Calculated properties

## AlGeO3 in P-31m
DFT-PBEsol results
atomic volume: 11.7 Å³/atom

## 4H-silicon carbide, pressurized to 5 GPa
HSE12s results
computed band gap: 3.17 eV
expt.: SiC (4H, P63mc) at ambient pressure: band gap = 3.3 eV

## ilmenite-type ZnGeO3 in R-3
evGW@r²SCAN results
computed minimum direct energy gap: 5.698 eV

## L10 AgPd in P4/mmm, 1 + 1 superlattice
r²SCAN+rVV10 results
c-axis resistivity–mean free path product: 12.21 10⁻¹⁶ Ω m²

## intermetallic ZnAg3 in Pmmm
LAK results
N(E) within ~0.2 eV of EF: 0.261 states/eV per atom
avg. Fermi velocity vF: 11.42 10⁵ m/s

## AgSb3S6 in P-1, keeping the AgBi3S6 lattice
DFT-PBEsol results
N(E) within ~0.2 eV of EF: 0.315 states/eV per atom

## zirconium monophosphide (ZrP) in R3m
DFT-PBEsol results
basal-plane ρλ: 34.89 10⁻¹⁶ Ω m²
c-axis resistivity–mean free path product: 78.34 10⁻¹⁶ Ω m²

## Ti3Rh2NiGaAl2 in Amm2
DFT-PBEsol results
Debye temperature from elastic wave velocities: 460.9 K

## orthorhombic tridymite (silica) in C222_1
rigid-ion Morse (force field) results
atomic volume: 15.2 Å³/atom
expt.: volume = 15.08 Å³/atom (diffraction)

## PtBr2ClI in C2/m
r²SCAN+D3(BJ) results
computed band gap: 0.47 eV

## MgAu5Al in P4/mmm
PET-OMat-S (machine-learned potential) results
lowest ω_opt(Γ) (< 0 if imaginary): 53.86 cm⁻¹

## Cd3HgS2Se2 in P3m1
PET-OMat-S (machine-learned potential) results
Voigt–Reuss–Hill shear modulus: 16.04 GPa
polycrystalline Young's modulus (Hill): 43.22 GPa
elastic constant C11: 69.16 GPa
elastic constant C12: 39.15 GPa
elastic constant C13: 32.22 GPa
elastic constant C33: 79.29 GPa

## In2Ga2PAs3 in P3m1, under uniaxial strain of +1.2% in the [0001] direction
PET-OMAD-S (machine-learned potential) results
atomic volume: 24.9 Å³/atom

## intermetallic MnPt8 in I4/mmm, applied [100]–[001] shear of +2.25%
HISS results
total magnetic moment per atom: 0.88 μB/atom

## intermetallic AgZrTa in Cmme
HSE12 results
N(E) within ~0.2 eV of EF: 0.758 states/eV per atom

## Ca3SrNb2O9 (calcium strontium niobium oxide) in P-3m1
SevenNet-0+D3(BJ) (machine-learned potential) results
remark: without LO-TO splitting
highest Γ-point phonon frequency: 859 cm⁻¹

## CrSn2 in I4/mmm
DFT (r2SCAN) results
formation energy per atom: 0.56 eV atom⁻¹

## Mg2ZnCdTe4 (magnesium zinc cadmium telluride) in I-4
DFT (r2SCAN) results
electron effective mass: 0.16 mₑ

## intermetallic MgZrAg in P4/nmm
DFT-PBEsol results
remark: without LO-TO splitting
highest Γ-point phonon frequency: 248 cm⁻¹

## intermetallic CaMg2Pd3 in P4/mmm, keeping the CaMg2Ag3 lattice
optPBE-vdW results
remark: without LO-TO splitting
highest Γ-point phonon frequency: 220 cm⁻¹

## Rb2AuI (rubidium gold iodide) in Fm-3m
SevenNet-l3i5 (machine-learned potential) results
remark: without LO-TO splitting
highest Γ-point phonon frequency: 62 cm⁻¹

## Cu2O in Pn-3m
r²SCAN+D4 results
atomic volume: 12.6 Å³/atom
expt.: volume = 12.97 Å³/atom (diffraction)

## CsBaSb in P4/nmm
DFT-PBEsol results
formation energy per atom: -0.77 eV atom⁻¹

## MgCdPb4S2Se4 in Cm
rSCAN results
direction-averaged hole mass mh (harmonic mean): 0.329 mₑ